Calculated properties

trigonal Y2Sb6Si2B9N9Te6 (space group P3, No. 143) was studied in r2SCAN+D4, where its ΔEf equals -0.98 eV per atom.
Within HSE06, tetragonal Bi3O2SeSCl (space group I4mm, No. 107) is found to have a computed E_gap of 1.32 eV.
orthorhombic KFeO2 (space group Fdd2, No. 43) was studied in r²SCAN, where its cell volume per atom equals 15.7 Å^3/atom. In experiments on KFeO2 (Pbca), the volume is 15.55 Å³/atom (diffraction).
tetragonal BaPd2Al2 (space group I4/mmm, No. 139) was studied in r²SCAN, where its theoretical density equals 6.11 g/cm3, its energy above the lowest-energy combination of other phases equals 64 meV per atom, its energy of cohesion equals 4.18 eV per atom and its density of states at the Fermi energy equals 0.46 per eV per atom.
hexagonal BaBeSiO4 (space group P63, No. 173) was studied in HSE06, where its computed E_gap equals 6.54 eV.
LiAgMgSiS4 (space group Pc) was studied in r2SCANh, where its computed E_gap equals 3.99 eV.
a tetragonal LiBe4P3(001) slab (space group I-4m2, No. 119) was studied in r²SCAN, where its valence band maximum below the vacuum level equals 4.01 eV.
Y2Cr2S5 (space group P-1) was studied in r2SCAN+rVV10, where its theoretical density equals 4.09 g/cm3, its energy above the lowest-energy combination of other phases equals 38 meV per atom and its energy of cohesion equals 5.22 eV per atom.